DFT results

HfTi2V2N5 [I4/mmm, #139]; PBEsol; density of states within about 0.2 eV of the Fermi energy 0.544 states/eV per atom
KPtF6 [R-3]; PBEsol; density of states within about 0.2 eV of the Fermi energy 1.323 states/eV per atom
Mg8ScPt6 [R-3, #148], (0001) surface, d_slab = 10.8 Å; HSE06; density of states within about 0.2 eV of the Fermi energy 0.366 states/eV per atom
Hf2Nb2C3 [C2/m], (001) surface, 10.7 Å film; PBEsol; density of states within about 0.2 eV of the Fermi energy 0.590 states/eV per atom
CoPdNi5 [R3m, #160], (11-20) surface, d_slab = 5.0 Å; vdW-DF-C09; density of states within about 0.2 eV of the Fermi energy 1.741 states/eV per atom; degree of spin polarisation around E_F -81.33 %; maximum local spin moment 1.864 Bohr magnetons
Sr2NiCu3Si2 [P3m1, #156], (11-20) surface, d_slab = 6.1 Å; HSE06; density of states within about 0.2 eV of the Fermi energy 0.480 states/eV per atom
SrNi4P2 [Cmmm, #65]; SG4; density of states within about 0.2 eV of the Fermi energy 0.851 states/eV per atom
Rh2CoSn [I4/mmm], (100) surface, 8.0 Å film; WC; density of states within about 0.2 eV of the Fermi energy 1.410 states/eV per atom; degree of spin polarisation around E_F -50.86 %; maximum local spin moment 1.901 Bohr magnetons
MnFe4Ni5 [P4/m, #83], (110) surface, d_slab = 3.9 Å; PBEsol+SOC; density of states within about 0.2 eV of the Fermi energy 1.155 states/eV per atom; maximum local spin moment 3.196 Bohr magnetons; maximum magnitude of the site-projected orbital moment 0.060 Bohr magnetons
MnCoGe [P6_3/mmc, #194]; r2SCAN; density of states within about 0.2 eV of the Fermi energy 0.387 states/eV per atom; degree of spin polarisation around E_F -1.25 %; maximum local spin moment 3.663 Bohr magnetons; vs experiment: ordered moment 2.4 μB (hexagonal Ni2In-type, for Mn, NMR)
Ta2WMo2S10 [Cm], sheet, 2 layers; BEEF-vdW; density of states within about 0.2 eV of the Fermi energy 0.357 states/eV per atom
HfZr2Zn3 [P4/mmm], (101) surface, 12.4 Å film; PBEsol; density of states within about 0.2 eV of the Fermi energy 0.847 states/eV per atom
KRhF6 [R-3m], (11-20) surface, 3.8 Å film; TASK; density of states within about 0.2 eV of the Fermi energy 0.806 states/eV per atom; degree of spin polarisation around E_F -100 %; maximum local spin moment 1.289 Bohr magnetons
Ag4Al3 [Immm]; HSE06; density of states within about 0.2 eV of the Fermi energy 0.225 states/eV per atom
RuNiSi, (001) surface slab, film thickness ~10 Å, plane indexed on the ordered lattice, Ir replacing the outermost Ni atoms; HSE06; density of states within about 0.2 eV of the Fermi energy 0.532 states/eV per atom
V4WRu [Cmmm, #65], (100) surface, d_slab = 10.5 Å; r2SCAN+SOC; density of states within about 0.2 eV of the Fermi energy 0.837 states/eV per atom
Ag2ZnF5 [Cmcm], (110) surface, 8.0 Å film; SOGGA; density of states within about 0.2 eV of the Fermi energy 0.666 states/eV per atom
4H hexagonal Ag, (11-20) surface, d_slab = 5.7 Å; r2SCAN (remark: doubtful); density of states within about 0.2 eV of the Fermi energy 0.435 states/eV per atom
Nb8Fe [Fmmm, #69]; r2SCAN+rVV10; density of states within about 0.2 eV of the Fermi energy 0.968 states/eV per atom
MoReS3Se [Cm, #8], two-dimensional structure, 3L; optB88-vdW; density of states within about 0.2 eV of the Fermi energy 0.507 states/eV per atom
Hf2RuRh [P4/mmm, #123], (110) surface, d_slab = 4.5 Å; PBEsol; density of states within about 0.2 eV of the Fermi energy 0.711 states/eV per atom
SrTaIr [P4/nmm, #129], (100) surface, d_slab = 4.5 Å; PBEsol (remark: doubtful); density of states within about 0.2 eV of the Fermi energy 1.270 states/eV per atom
Sr2InSn [Fm-3m, #225]; PBEsol; density of states within about 0.2 eV of the Fermi energy 0.670 states/eV per atom; average v_F 6.234 10⁵ m/s; arithmetic mean of the Voigt and Reuss shear moduli 16.09 GPa; VRH-averaged elastic modulus E 41.52 GPa; C11 41.14 GPa; C12 28.97 GPa
Zr4CoAg [P4/mmm]; HSE12s; density of states within about 0.2 eV of the Fermi energy 0.433 states/eV per atom; degree of spin polarisation around E_F -22.01 %; maximum local spin moment 1.837 Bohr magnetons